tetragonal Sc₈Si₅ (I4/mcm, tetragonal) was studied in r2SCAN (remark: the magnetic order is undecided), where its highest magnetic moment on any atom equals 0.27 μ_B, its μ_0M_s equals 0.14 T, its modulus of the electron spin polarization P(E_F) equals 46 % and its FM stabilisation energy against the most favourable competing order equals 0.0 meV per magnetic atom.
rhombohedral Sn₂Hf₈Sc₂N₉ (R3̄m, rhombohedral) was studied in r2SCAN, where its modulus of rigidity equals 114 GPa and its Young modulus equals 284 GPa.
monoclinic IrSrBa (100) (P2₁/m, monoclinic) was studied in r2SCAN+rVV10, where its surface energy per unit area equals 0.33 J m⁻².
Th10Pt8Sn5 (I4/mcm) was studied in r2SCAN, where its formation energy per atom equals -1.12 eV/atom.
monoclinic Al₃GaCa₂O₈ (001) (Pm, monoclinic) was studied in r2SCAN, where its surface energy per unit area equals 1.21 J m⁻².
Within r2SCANh, triclinic In₁₄PdGe₆S₂₈ (P1, triclinic) is found to have a volume per atom of 23.4 Å^3/atom.
rhombohedral Al₄NiBeO₈ (R3̄m, rhombohedral) was studied in r2SCAN+U, where its formation energy per atom equals -3.05 eV/atom.
tetragonal ThTe₄ (P4/mcc, tetragonal) was studied in r2SCAN+rVV10, where its volume per atom equals 37.8 Å^3/atom.
Within r2SCAN, trigonal Ti₄PtTe₈ (P3̄m1, trigonal) is found to have a formation energy per atom of -0.73 eV/atom.
Within HSE06, triclinic Nb₂CuNa₃Sb₂O₁₂ (P1̄, triclinic) is found to have a computed energy band gap of 2.02 eV.
tetragonal PaHoO₄ (I4₁/amd, tetragonal) was studied in DD-r2SCANH (remark: 4f levels left out), where its computed energy band gap equals 5.02 eV.
orthorhombic molybdenum(III) oxide (Mo₂O₃) (Pbcn, orthorhombic) was studied in r2SCAN, where its modulus of rigidity equals 133 GPa and its Young modulus equals 344 GPa.
RhGeTe (Pbca) was studied in r2SCAN, where its volume per atom equals 19.9 Å^3/atom.
orthorhombic Tl₂Cd₃ZnO₁₀B₂ (201) (Pbam, orthorhombic) was studied in r2SCAN, where its ionisation energy equals 5.92 eV.
tetragonal Al₄Au₂Rh₃ (I4/mmm, tetragonal) was studied in r2SCAN, where its formation energy per atom equals -0.86 eV/atom.
trigonal Hf₃InS₆ (P3̄1m, trigonal) was studied in r2SCAN+rVV10, where its net spin moment equals 0.00 μB per atom.
rhombohedral AgHoO₂ (R3̄m, rhombohedral) was studied in an optimally tuned hybrid (remark: 4f levels left out), where its computed energy band gap equals 4.27 eV.
Within r2SCAN, triclinic Ta₂Te₂O₁₁ (P1̄, triclinic) is found to have a net spin moment of 0.00 μB per atom.
Within r2SCAN+rVV10, tetragonal Cu₂Hf₄NaSi₄As₂Se₂Cl (I4/mmm, tetragonal) is found to have a weighted surface energy of the Wulff shape of 0.49 J m⁻², a surface area fraction of the dominant form on the equilibrium crystal shape of 75 %, a Wulff shape flatness of 6.64, a degree of elongation of the equilibrium particle shape of 1, a sphericity of the Wulff shape of 0.55 and a formation energy at a particle size of 5 nm of -0.839 eV/atom.
Within r2SCAN, the (110) surface of La2Ti3O9 (I23) is found to have a surface energy per unit area of 1.23 J m⁻².
Within r2SCAN, orthorhombic Ti₄La₃O₁₂ (Pmma, orthorhombic) (ISPIN = 1) is found to have a ρ of 5.62 g/cm3, a cohesive energy (E_coh) of 6.98 eV/atom and a DOS at E_F of 0.186 per eV per atom.
tetragonal strontium metatantalate (SrTa₂O₆) (P4/m, tetragonal) was studied in r2SCAN, where its volume per atom equals 13.5 Å^3/atom. As measured, SrTa2O6 (Pnma) has a volume of 13.12 Å³/atom (diffraction).
Within HSE06, rhombohedral Ir₃Y₁₃O₂₄ (R3̄, rhombohedral) is found to have a net spin moment of 0.00 μB per atom.
Sc2SnTe (I41/amd) was studied in r2SCAN+rVV10, where its ρ equals 5.51 g/cm3, its decomposition energy (negative if stable) equals 36 meV per atom, its cohesive energy (E_coh) equals 4.64 eV/atom and its DOS at E_F equals 0.18 per eV per atom.
Within RPBE, the (11-20) surface of CoNi2Ga3 (P-3m1) is found to have an energy of adsorption of COOH (GGA-RPBE) of -0.39 eV, an energy of adsorption of HCOO (GGA-RPBE) of -0.71 eV and an E_ads(COOH) − E_ads(HCOO) (RPBE) of 0.32 eV.
MgCdZn3Se5 (R3m) was studied in HSE06, where its computed energy band gap equals 2.04 eV.
monoclinic Cr₃Al₄Cd₂Te₁₂ (C2/m, monoclinic) (scheme: MBD-FI, parts: layers) was studied in HSE06 without dispersion (on r2SCAN+rVV10's structures), where its E_exf (HSE06, no dispersion) equals -1.7 meV/Å².
Within r2SCAN, trigonal Nb₂CSe₂ (P3̄m1, trigonal) is found to have a net spin moment of 0.00 μB per atom.
monoclinic Co₂AcSi₂ (P2₁/c, monoclinic) was studied in r2SCAN, where its ρ equals 7.64 g/cm3, its decomposition energy (negative if stable) equals -65 meV per atom, its cohesive energy (E_coh) equals 5.04 eV/atom and its DOS at E_F equals 0.34 per eV per atom.
Within r2SCAN, the (110) surface of CaCoSi2 (Cmcm) (no spin) is found to have a WF of 2.89 eV.
MgAl2Te4 (I-4) was studied in r2SCAN+rVV10, where its ρ equals 4.33 g/cm3, its decomposition energy (negative if stable) equals -19 meV per atom and its cohesive energy (E_coh) equals 3.45 eV/atom.
Within TDDFT on the F centre (PBE0, in an embedded cluster), rock-salt lithium fluoride is found to have a TDDFT ⟨E_abs⟩ of the F center of 5.43 eV, a photon energy hν of the lowest F-centre band component (TDDFT) of 5.43 eV and a F-band splitting from TDDFT of 0.00 eV.